compound; symmetry; system; functional; cell volume per atom [Å^3/atom]; observed
In3Ru; P42/mnm, tetragonal; -2.4% uniaxial strain along [100]; HSE; 22; -
In2ZnAg; R-3m, rhombohedral; -2.4% biaxial strain in the (0001) plane; PET-OMAD-S (machine-learned potential); 20; -
InPbAsSe; R3m, rhombohedral; -; GGA-PBEsol; 33; -
SbSc3S4Te2; Cm, monoclinic; -; PET-MAD-S 1.6 (machine-learned potential); 33; -
Sn3Te4; C2/m; at 4.5 GPa; PET-MAD-S 1.6 (machine-learned potential); 30; -
Ba6SiGeO2; I-42m; -1.5% uniaxial strain along [110]; PET-OMat-S (machine-learned potential); 32; -
Pt5La; P6/mmm, hexagonal; -; PET-OMat-S (machine-learned potential); 19; volume = 18.42 Å³/atom (diffraction)
CdCs2F4; I4/mmm, tetragonal; -; HSEsol; 21; -
TiPdS2; P-6m2; -; HSE; 18; -
TiHgCu2S4; I-42m, tetragonal; +1.5% uniaxial strain along [100]; r²SCAN; 20; -
chalcopyrite ZnGeP2; I-42d; +1% uniaxial strain along [110]; r²SCAN; 20; unstrained ZnGeP2 (I-42d): volume = 20.05 Å³/atom (diffraction)
Zn3Be2Mg2S7; Cm, monoclinic; -; GGA-PBEsol; 19; -
ZnBe2Se3; Cc, monoclinic; -; GGA-PBEsol; 19; -
C8H6O2; P21/c, monoclinic; -; r²SCAN+D3(BJ); 10; -
ZrBi; P213; -; GGA-PBEsol; 24; ZrBi (Cmcm): volume = 24.80 Å³/atom (293 K, diffraction)
YNa2KCl6; R3, rhombohedral; +3% biaxial strain in the (0001) plane; DFT-LDA; 26; -
PbSiGe2; Pmm2, orthorhombic; +0.75% biaxial strain in the (001) plane; GGA-PBEsol; 26; -
cubic potassium hexachlorostannate; Fm-3m, cubic; -1% biaxial strain in the (001) plane; r²SCAN; 27; unstrained K2SnCl6 (Fm-3m): volume = 27.64 Å³/atom (diffraction)
Zn3Hg3Se4Te2; Cm, monoclinic; -0.8% biaxial strain in the (100) plane; SG4; 27; -
GaAl3P3Sb; R3m; -; TPSS; 23; -
C18H8N4O2; C2/m; -; rVV10; 10; volume = 10.04 Å³/atom (296 K, diffraction)
Bi4SrBaO8; Cm, monoclinic; -; rev-vdW-DF2; 19; -
BaSCl; C2/m, monoclinic; -; PET-MAD-S 1.6 (machine-learned potential); 30; -
GaCu8; I4/mmm, tetragonal; -; GFN1-xTB (tight binding); 15; -
WMoTiO9; P4mm, tetragonal; -; HSE; 14; -
quaternary Heusler CrFeCoGe; F-43m; -0.8% biaxial strain in the (001) plane; MACE-MPA-0 (machine-learned potential); 12; -
Ag3NiPt2; C2/m, monoclinic; -; HSE; 15; -
NiHfSr2O6; P4/mmm, tetragonal; -2.25% biaxial strain in the (110) plane; r²SCAN; 12; -
SnAu2Sb; P4/mmm, tetragonal; -0.8% uniaxial strain along [110]; r²SCAN; 23; -
Ga2NiCuZr8; P422, tetragonal; -; MACE-MPA-0 (machine-learned potential); 20; -
ZrHfSeO5; Pm, monoclinic; -; rev-vdW-DF2; 13; -
PbFeBa2S6; P4/mmm, tetragonal; -; r²SCAN; 25; -